First-principles data

At the SG4 level, CuYCaS3 (space group C2/m) shows an electron effective mass of 0.36 m_e.
At the r2SCAN+D4 level, CdNa2Br4 (space group Cmmm) (remark: doubtful) shows a hole mass (harmonic mean over directions) of 2.138 m_e.
According to HSE06, In5Sb3Te3 (space group Pmm2) has a density of 5.439 g/cm³, a mean distance to the nearest neighbour of 2.797 Å, a lattice constant a of 4.554 Å, a lattice constant b of 13.65 Å, a lattice constant c of 6.496 Å and a mean distance from the In site to its 4 nearest neighbours of 2.826 Å.
As measured, unstrained Mn3Pt (Pm-3m) has a volume of 14.08 Å³/atom (diffraction). At the r2SCAN level, L12 Mn3Pt (space group Pm-3m) (-1.2% uniaxial strain along [110]) shows a volume of 15.3 Å³/atom.
According to PBEsol, ordered Mg0.75Hg0.25S0.25Se0.75 (space group Amm2) has a hole mass (harmonic mean over directions) of 0.375 m_e, a shear modulus (Hill average) of 15.21 GPa, a Young's modulus (Hill average) of 41.46 GPa, a highest zone-centre vibration of the computed cell of 325.6 cm⁻¹, a Poisson's ratio (Hill average) of 0.363 and a longitudinal speed of sound in a polycrystal of 4.027 km/s.
At the SevenNet-l3i5 (machine-learned potential) level, GaRh5CoMo (space group Pmmm) shows a transverse speed of sound in a polycrystal of 2.682 km/s and an elastic Debye temperature of 373.1 K.
According to r2SCAN, Pd2CuV (space group I-4m2) has a lattice constant a of 3.708 Å, a lattice constant c of 8.003 Å, a density of 9.880 g/cm³ and a mean distance to the nearest neighbour of 2.622 Å.
At the HSE06 level, MoSrF6 (space group P312) (+0.8% biaxial strain parallel to (11-20)) shows a strain normal to the (11-20) plane of -1.248 %.
As measured, VLaO4 (I41/amd) has a = 7.458, c = 6.542 Å (X-ray diffraction). According to r2SCAN, tetragonal VLaO4 (space group I4_1/amd) has a lattice constant a of 7.467 Å, a lattice constant c of 6.543 Å, a density of 4.621 g/cm³, a mean distance to the nearest neighbour of 1.838 Å and a mean distance from La to its 8 nearest neighbours of 2.513 Å.
At the PBEsol+D3(BJ) level, Al2Zn2MgBa (space group P-3m1) shows a calculated band gap of 0.00 eV.
At the PBEsol level, ZrIrCuIn (space group F-43m) shows a formation energy of -0.42 eV/atom.
At the PBEsol level, Ac4AsPH4Br2 (space group C2/m) (remark: doubtful) shows a static dielectric constant of 15.8.
At the LDA level, monoclinic Cu2SiS3 shows a formation energy of -0.58 eV/atom.
According to r2SCAN, BaPb3F8 (space group Pm-3m) has a hole mass (harmonic mean over directions) of 3.457 m_e and a highest zone-centre vibration of the computed cell of 330.5 cm⁻¹.
According to MACE-MPA-0 (machine-learned potential), GaCo2Ge (space group Fm-3m) (+3% biaxial strain parallel to (001)) has an energy relative to the unstrained cell of 11.21 meV/atom and a mean in-plane stress, positive in tension of 5.228 GPa.
According to r2SCAN, TaTiCSi (space group Pmm2) has a formation energy of -0.33 eV/atom.